Simulation summary

[PBEsol+D4] Cs3SeO4F in No. 215: volume = 23.6 Å³/atom
[PET-OMAD-S (machine-learned potential)] A15 IrV3, +1.2% biaxial strain in the (111) plane: volume = 13.4 Å³/atom; vs observed: unstrained IrV3 (Pm-3n): volume 13.70 Å³/atom (diffraction)
[optB88-vdW] TlKSe2 in No. 140: volume = 29.3 Å³/atom
[DFT (r2SCAN)] In4Sb3Bi in No. 215, +1.5% biaxial strain in the (001) plane: volume = 36.5 Å³/atom
[DFT (PBEsol)] tetragonal YC2 in No. 139, -1% biaxial strain in the (001) plane: volume = 13.2 Å³/atom; vs observed: unstrained YC2 (I4/mmm): volume 13.95 Å³/atom (diffraction)
[DFT (r2SCAN)] Ni2P in Fm-3m: volume = 11.7 Å³/atom; vs observed: Ni2P (P-62m): volume 11.17 Å³/atom (diffraction)
[hybrid DFT (HSE06)] TaZr3C in No. 221: volume = 18.7 Å³/atom
[PET-OMat-S (machine-learned potential)] Pt2FeNb in No. 123: volume = 14.8 Å³/atom
[r2SCAN+D3(BJ)] Sc2SiGeTe6 in No. 146: volume = 30.7 Å³/atom
[Stillinger-Weber (force field)] CdS in No. 160: volume = 24.8 Å³/atom; vs observed: CdS (F-43m): volume 24.81 Å³/atom (diffraction)
[PET-OMat-S (machine-learned potential)] Mg4STe3 in Pmn21: volume = 31.2 Å³/atom
[PET-OMAD-S (machine-learned potential)] Lu2YAlO6 in R-3: volume = 12.4 Å³/atom